First-principles data

1. MgZnO2 (space group P-4m2): PBEsol (remark: without LO-TO splitting) highest-frequency Γ mode without LO–TO splitting 531 cm^-1
2. LuScGe2O7 (space group C2): MACE-MPA-0+D3(BJ) (machine-learned potential) (remark: without LO-TO splitting) highest-frequency Γ mode without LO–TO splitting 884 cm^-1
3. InAl2P2Sb (space group P3m1): PET-OMAD-S (machine-learned potential) (remark: without LO-TO splitting) highest-frequency Γ mode without LO–TO splitting 408 cm^-1
4. Cu2AuIn (space group P4/mmm): PBEsol (remark: without LO-TO splitting) highest-frequency Γ mode without LO–TO splitting 192 cm^-1
5. Ag2ZnGa2 (space group P-3m1): HSE12s (remark: without LO-TO splitting) highest-frequency Γ mode without LO–TO splitting 207 cm^-1
6. h-boron nitride, sheared by +1.2% between the [11-20] and [0001] axes: LDA (remark: doubtful: differences from other cells or methods may come from unequal k-meshes, smearings or other settings; without LO-TO splitting) highest-frequency Γ mode without LO–TO splitting 1378 cm^-1; vs experiment: unstrained BN (hexagonal, P63/mmc): highest zone-centre phonon = 1370 cm⁻¹ (Lorentz oscillator parameters from literature infrared data)
7. CdSiBr6 (space group R-3): r2SCAN (remark: without LO-TO splitting) highest-frequency Γ mode without LO–TO splitting 297 cm^-1
8. FeMn3Al4 (space group P4/mmm): PBEsol (remark: doubtful: it relaxed to a cell whose proportions differ from the given one's by over 8%; without LO-TO splitting) highest-frequency Γ mode without LO–TO splitting 367 cm^-1
9. Mg2NBr (space group R3m): PET-OMat-S (machine-learned potential) (remark: without LO-TO splitting) highest-frequency Γ mode without LO–TO splitting 423 cm^-1
10. Sc2GeS (space group I-42d): PBEsol (remark: without LO-TO splitting) highest-frequency Γ mode without LO–TO splitting 314 cm^-1
11. BaMgCu2Al2 (space group P-3m1): r2SCAN (remark: without LO-TO splitting) highest-frequency Γ mode without LO–TO splitting 310 cm^-1
12. T′-lanthanum copper oxide, +2% (110) biaxial strain: HSE06 (remark: without LO-TO splitting) highest-frequency Γ mode without LO–TO splitting 490 cm^-1; vs experiment: unstrained La2CuO4 (Cmce): highest zone-centre phonon = 684 cm⁻¹ (10 K, infrared reflectance with Kramers-Kronig analysis)
13. Co8N (space group Fm-3m), at the lattice parameters of Mn8N: r2SCAN (remark: without LO-TO splitting) highest-frequency Γ mode without LO–TO splitting 319 cm^-1
14. PtMn (space group Pm-3m): LDA (remark: not the ground state; without LO-TO splitting) highest-frequency Γ mode without LO–TO splitting 209 cm^-1
15. Na2AgI3 (space group Immm): PBEsol (remark: without LO-TO splitting) highest-frequency Γ mode without LO–TO splitting 147 cm^-1
16. ordered GaSe0.75S1.25 (space group P1), -2.4% (001) biaxial strain: PBEsol (remark: without LO-TO splitting) highest-frequency Γ mode without LO–TO splitting 387 cm^-1
17. tetragonal zircon bismuth orthovanadate (space group I41/amd), +1.5% (001) biaxial strain: r2SCAN (remark: without LO-TO splitting) highest-frequency Γ mode without LO–TO splitting 865 cm^-1; vs experiment: unstrained BiVO4 (I41/amd): highest zone-centre phonon = 858 cm⁻¹ (Raman)
18. TiBiS2 (space group P-6m2): PBEsol (remark: without LO-TO splitting) highest-frequency Γ mode without LO–TO splitting 412 cm^-1
19. MoPt2 (space group Immm), -1.5% strain along the [100] axis, no transverse cell relaxation: r2SCAN (remark: without LO-TO splitting) highest-frequency Γ mode without LO–TO splitting 187 cm^-1
20. Nb6WPt (space group I4/mmm): r2SCAN (remark: without LO-TO splitting) highest-frequency Γ mode without LO–TO splitting 243 cm^-1
21. gallia (space group Pbcn), +1% (010) biaxial strain: MACE-MPA-0 (machine-learned potential) (remark: without LO-TO splitting) highest-frequency Γ mode without LO–TO splitting 663 cm^-1; vs experiment: Ga2O3 (C2/m): highest zone-centre phonon = 767 cm⁻¹ (at room temperature, by Raman scattering, on a single crystal)
22. Ag5Mg (space group R32): r2SCAN (remark: without LO-TO splitting) highest-frequency Γ mode without LO–TO splitting 214 cm^-1
23. Na4RaP2 (space group R-3m), -1% uniaxial strain along [1-100]: HSE06 (remark: without LO-TO splitting) highest-frequency Γ mode without LO–TO splitting 247 cm^-1
24. LaAuZn2Ge (space group Imm2): PBEsol (remark: without LO-TO splitting) highest-frequency Γ mode without LO–TO splitting 231 cm^-1